DFT results

formula, symmetry, case, method, remark, ω_max(Γ) [cm^-1], experiment
WMoRu2, Cmmm, -, PET-OMAD-S (machine-learned potential), without LO-TO splitting, 228, -
AsCl₄Sb₃Te₄, Cm, -, rVV10, without LO-TO splitting, 197, -
MgNi₂Zn₃, P6/mmm, -, HISS, without LO-TO splitting, 317, -
Heusler GaNi₂Ti, Fm-3m, -, PET-OMAD-S (machine-learned potential), without LO-TO splitting, 250, -
Mg2CdZnSe4, Cm, +1.6% biaxial strain in the (001) plane, PBEsol, without LO-TO splitting, 286, -
NaCl-type GaTe, -, +6.75% [001]/[110] shear strain, LDA, without LO-TO splitting, 103, unstrained GaTe (C2/m): highest zone-centre phonon 284 cm⁻¹ (Raman scattering)
Cs₂O₄Te, I4/mmm, -, PBEsol, without LO-TO splitting, 716, -
F₆YZr, Fm-3m, lattice parameters set to ScZrF₆ values, PBEsol, without LO-TO splitting, 657, -
Ba2SrCu3O6, C2/m, +0.8% biaxial strain in the (100) plane, r2SCAN, without LO-TO splitting, 443, -
LiRuSb2O6, R3, on the lattice of LiRuBi2O6, SevenNet-l3i5 (machine-learned potential), without LO-TO splitting, 508, -
CaF₆VZn, P312, ε_biax = +2.4% in the (0001) plane, HSE06, without LO-TO splitting, 432, -
CaRuCdH6, Cm, -, PET-OMAD-S+D3(BJ) (machine-learned potential), without LO-TO splitting, 1932, -
MoNb4CN4, P3m1, -, MACE-MPA-0 (machine-learned potential), without LO-TO splitting, 573, -
GaS, R-3m, +2.25% [11-20]/[0001] shear strain, LDA, without LO-TO splitting, 368, "GaS (3R rhombohedral R-3m): highest zone-centre phonon 362 cm⁻¹ (film, Raman)"
hexagonal Fe₃Sn, -, -, PET-OMat-S (machine-learned potential), without LO-TO splitting, 268, -
Ag₂CdGeSe₂Te₂, C2, +1% strain applied along the [010] axis, r2SCAN, without LO-TO splitting, 253, -